Sc<sub>6</sub>As<sub>2</sub>PSe<sub>3</sub> (C2/m, #12), -1.2% uniaxial strain along [100] by PBEsol → lowest optical-branch frequency at the BZ center (negative for an imaginary mode) 90.09 1/cm
L12 AuPd3 (Pm-3m) by HISS → lowest optical-branch frequency at the BZ center (negative for an imaginary mode) 123.6 1/cm
Cs<sub>2</sub>TlCl<sub>3</sub> (Immm, #71) by AM05 → electron effective mass m* 0.71 mₑ
Sr2Ag8ZnHg (P-6m2) by mBEEF → V/N 21.9 Å3/atom
RuPtNiAl<sub>3</sub> (P4mm, #99) by SevenNet-l3i5 (machine-learned potential) → c<sub>44</sub> 47.77 GPa, Poisson's ratio ν<sub>H</sub> in the Hill approximation 0.396, longitudinal sound speed in the polycrystalline material 5.081 km/s, S-wave velocity of the polycrystalline material 2.110 km/s, elastic-constant Debye temperature T<sub>D</sub> 298.4 K
HfSi (Cmcm, #63) by r2SCAN → V/N 16.9 Å3/atom [expt.: HfSi (Pnma): volume = 16.97 Å³/atom (diffraction)]
Li<sub>2</sub>TlI<sub>3</sub> (P-4m2, #115), at 4 GPa by r²SCAN+D4 → lowest optical-branch frequency at the BZ center (negative for an imaginary mode) 23.46 1/cm, direction-averaged optical dielectric constant 4.487, n<sub>avg</sub> (long-wavelength limit, mean over directions) 2.118, n<sub>e</sub> − n<sub>o</sub> -0.084
beta-MoB (Cmcm), +1% biaxial strain in the (010) plane by LAK → calculated VBM–CBM gap 0.00 eV [expt.: unstrained MoB (β, Cmcm): band gap = 0 eV (metallic, no gap)]
Ba2Sr2AsBiO (Imm2) by WC (remark: doubtful: it includes the strain energy of another functional's geometry) → Sr<sub>4</sub>AsBiO–Ba<sub>4</sub>AsBiO mixing energy (I4mm endmembers as reference) 8.789 meV/atom
LaLuO<sub>3</sub> (Pmn2<sub>1</sub>, #31) by PBEsol → ΔH<sub>f</sub> -3.40 eV per atom
Pb<sub>2</sub>CdSnS<sub>4</sub> (R-3m, #166) by r2SCAN (remark: without LO-TO splitting) → highest Γ-point phonon frequency 248 1/cm
CsRb<sub>2</sub>TlCl<sub>4</sub> (P2/m, #10) by r2SCAN → D<sub>calc</sub> 3.640 g cm⁻³, mean nearest-neighbour (NN) spacing 3.296 Å, lattice parameter a 8.153 Å, lattice parameter b 4.711 Å, c lattice constant 8.182 Å, ∠(a, c) of the conventional cell 109.4 °
MoAuAl (I4mm, #107), on the lattice of NbAuAl by HSE06 → calculated VBM–CBM gap 0.00 eV
CsNO<sub>2</sub> (C2, #5) by GAM → B<sub>0</sub> 15 GPa
Cr2InGaO6 (Pm) by PBEsol → longitudinal sound speed in the polycrystalline material 6.569 km/s, S-wave velocity of the polycrystalline material 3.169 km/s, elastic-constant Debye temperature T<sub>D</sub> 480.7 K
ordered Hf<sub>0.8</sub>Zr<sub>0.2</sub> (I4/m, #87), on the lattice of Sc4Zr by r2SCAN → electron-phonon resistivity at 300 K 67.6 μΩ-cm
SrPdP (I41md) by HSE12 → V/N 21.5 Å3/atom
CsH<sub>2</sub>I (Pmmn, #59) by PBEsol+D3 (remark: doubtful) → hole conductivity effective mass (directional harmonic mean) 1.476 mₑ
BaSr<sub>2</sub>Pb<sub>3</sub>S<sub>6</sub> (C2/m, #12) by PBEsol (remark: without LO-TO splitting) → highest Γ-point phonon frequency 240 1/cm
LaPt<sub>3</sub>Al<sub>2</sub> (P6/mmm, #191) by SG4 → density of states within about 0.2 eV of the Fermi energy 0.320 states/eV per atom
CuGaSn (F-43m) by PBEsol → c<sub>44</sub> 21.17 GPa, Poisson's ratio ν<sub>H</sub> in the Hill approximation 0.373, longitudinal sound speed in the polycrystalline material 3.839 km/s, S-wave velocity of the polycrystalline material 1.729 km/s, elastic-constant Debye temperature T<sub>D</sub> 218.7 K
ordered Ti<sub>0.5</sub>Zr<sub>0.5</sub>SnSb (P4mm, #99) by r²SCAN+D3(BJ)-ATM → ΔH<sub>f</sub> -0.43 eV per atom
BaSrTeBr<sub>2</sub> (P2/m, #10) by PBEsol+D3 → V/N 35.8 Å3/atom
CoNi<sub>2</sub>Al (R-3m, #166) by r2SCAN → V/N 11.4 Å3/atom
Bi<sub>3</sub>SbSe<sub>6</sub> (R3m, #160) by rVV10 (remark: without LO-TO splitting) → highest Γ-point phonon frequency 182 1/cm
Mg<sub>3</sub>CoMn<sub>6</sub>O<sub>16</sub> (P3m1, #156) by r2SCAN (remark: not the ground state) → magnetic moment per atom 0.81 μB per atom
Si<sub>4</sub>GeC<sub>3</sub> (P-43m, #215), +1.6% biaxial strain in the (001) plane by HSE06 → V/N 12.9 Å3/atom
Ru<sub>3</sub>RhSn<sub>8</sub> (P422, #89), -1% biaxial strain in the (100) plane by AM05 → density of states within about 0.4 eV of the Fermi energy 0.571 states/eV per atom
MgCd2AsClI2 (Pm) by HSE06 (remark: doubtful) → hole conductivity effective mass (directional harmonic mean) 0.393 mₑ
NbF<sub>4</sub> (I4/mmm, #139), +1% uniaxial strain along [100] by rVV10 → V/N 13.5 Å3/atom
WTaSi<sub>2</sub>C<sub>4</sub> (P3m1, #156) by HISS → density of states within about 0.2 eV of the Fermi energy 0.268 states/eV per atom
SnC (P4<sub>2</sub>/mnm, #136), +1% uniaxial strain along [001] by MACE-MPA-0 (machine-learned potential) → strain energy per atom 0.745 meV/atom, uniaxial stress (tension positive) 1.365 GPa